First-principles data

crystal  space group  functional  V/N [Å³/atom]  experimental value
full-Heusler Ni2HfSn  -  OFR2  14.9  volume = 15.19 Å³/atom (diffraction)
wurtzite gallium nitride  P63mc, #186  LAK  11.8  volume = 11.52 Å³/atom (diffraction)
ScAu2  I4/mmm, #139  LAK  19.3  -
CsCl-type HfRu  -  r2SCAN+D4  16.8  volume = 16.90 Å³/atom (diffraction)
beta-gallium(II) sulfide  -  r2SCAN0  22.4  volume = 21.57 Å³/atom (diffraction)
barium hexaboride  Pm-3m, #221  vdW-DF2  11.4  volume = 11.11 Å³/atom (diffraction)
Ni2Mo3O8  P63mc, #186  DFT (PBE)  11.1  -
Nb2CAs MAX phase  -  optB86b-vdW  14.3  -
crednerite CuMnO2  -  r2SCAN0  11.4  volume = 11.38 Å³/atom (diffraction)
Ti4O7  P-1  vdW-DF-cx  10.4  volume = 10.57 Å³/atom (diffraction)
lanthanum oxybromide  P4/nmm, #129  r2SCAN+D4  21.4  volume = 21.07 Å³/atom (diffraction)
dicobalt silicide  Pnma, #62  rVV10  10.8  volume = 10.89 Å³/atom (diffraction)
ScNi  Pm-3m  MACE-MPA-0 (a learned potential that was trained on PBE), at its own relaxed structure and not DFT's  16.0  volume = 15.94 Å³/atom (diffraction)
nickel sulfate  Cmcm, #63  r2SCAN+rVV10  10.4  volume = 10.68 Å³/atom (diffraction)
m-lithium zirconate  -  r2SCANh  10.1  -
CsHoZnTe3  Cmcm, #63  PBE0  36.9  volume = 35.31 Å³/atom (153 K, diffraction)
CeIn3  Pm-3m, #221  PET-OMat (a learned potential that was trained on PBE), at its own relaxed structure and not DFT's  26.3  volume = 25.80 Å³/atom (diffraction)
francisite (BiCu3O2(SeO3)2Cl)  -  B3LYP  15.6  volume = 14.73 Å³/atom (diffraction)
chalcopyrite copper gallium diselenide  -  DFT (r2SCAN)  21.8  volume = 21.76 Å³/atom (293 K, diffraction)
gahnite (zinc aluminate)  -  PBEsol, at 300 K with vibrations, on the crystal relaxed again in that  9.6  volume = 9.46 Å³/atom (diffraction)
thiospinel CuV2S4  -  DFT (PBEsol)  16.1  -
Fe4O5  Cmcm, #63  hybrid DFT (HSE06)  9.9  volume = 9.94 Å³/atom (diffraction)
GdFe3(BO3)4  R32  DFT-LDA  9.6  volume = 9.87 Å³/atom (297 K, diffraction)
CaZn2P2  P-3m1, #164  hybrid DFT (HSE06)  19.3  volume = 19.31 Å³/atom (diffraction)
dithallium tritelluride  Cc, #9  BEEF-vdW  39.0  volume = 32.91 Å³/atom (diffraction)
rock-salt cesium fluoride  Fm-3m, #225  SCAN  26.8  volume = 27.11 Å³/atom (diffraction)
rock-salt cesium hydride  -  LAK  32.3  volume = 32.40 Å³/atom (diffraction)
alpha-potassium nitrate  -  revPBE+D3  16.7  volume = 15.96 Å³/atom (298 K, diffraction)
K3SmAs2S8  C2/c  RPBE  32.3  volume = 27.49 Å³/atom (220 K, diffraction)
iron orthotitanate  Imma, #74  vdW-DF-cx  10.4  Fe2TiO4 (Fd-3m): volume = 11.14 Å³/atom (diffraction)
cubic Laves phase ZrCo2  -  optB88-vdW  13.6  volume = 13.89 Å³/atom (diffraction)
ZrIr  Pm-3m  vdW-DF3-opt2  17.7  volume = 18.26 Å³/atom (diffraction)